Computed values

According to PBE0-1/3, SO2 (Aea2) (at 2 GPa) has a calculated bandgap energy of 5.67 eV.
At the r²SCAN+D3(BJ) level, 3R-MoS2 (R3m) (remark: without LO-TO splitting) shows a highest-frequency Γ mode without LO–TO splitting of 471 1/cm. In experiments on MoS2 (P63/mmc), the highest zone-centre phonon is 470 cm⁻¹ (300 K, infrared reflectivity).
At the DFT (PBEsol) level, TiPtGa (P63/mmc) shows a lowest ω_opt(Γ) (< 0 if imaginary) of 88.42 1/cm.
According to PET-MAD-S 1.6+D3(BJ) (machine-learned potential), NaLiH2Se2 (P1) has an average volume per atom of 20.0 Å³/atom.
At the RPA@r²SCAN level, YAl2 (P6/mmm) (remark: doubtful: it includes the strain energy of another functional's geometry) shows an E_f of -0.54 eV per atom. When YAl2 (Fd-3m) is measured, the formation enthalpy is -151 kJ/mol (298 K).
According to r2SCAN meta-GGA, Ba3SSe2 (Immm) has a volumetric mass density of 4.697 g/cm3, a mean nearest-neighbour distance of 3.261 Å, a cell parameter a of 4.643 Å, a unit cell dimension b of 6.577 Å, a c-axis length of 13.94 Å and a mean bond length between the Ba site and its 6 nearest neighbours of 3.286 Å.
At the r2SCAN meta-GGA level, In2Al4N3As3 (P3m1) (on the lattice of In2Al4N3P3) (remark: without LO-TO splitting) shows a highest-frequency Γ mode without LO–TO splitting of 740 1/cm.
At the DFT (PBEsol) level, HgZn2Se3 (C2) shows a transverse wave speed cT in a polycrystalline solid of 1.875 km s⁻¹ and an elastic Debye temperature θD of 222.8 K.
According to r²SCAN+rVV10, VCdBr4 (C2/m) has a mh* (harmonic average over directions) of 2.406 mₑ and a maximum atom-resolved spin moment of 2.692 Bohr magnetons.
At the BEEF-vdW level, MgZrZn (P4/nmm) (+3.6% biaxial strain in the (001) plane) shows an electronic density of states near the Fermi level (within about 0.2 eV) of 0.746 states/eV per atom, a strain energy of 10.34 meV per atom and an average in-plane stress (σxx + σyy)/2 (tensile > 0) of 0.403 GPa.
According to DFT (PBEsol), NiCuAl (Cmcm) has an electronic density of states near the Fermi level (within about 0.2 eV) of 0.289 states/eV per atom.
According to HSE06 hybrid DFT, V5Pt (C2/m) (on the lattice of Ta5Pt) has a calculated bandgap energy of 0.00 eV.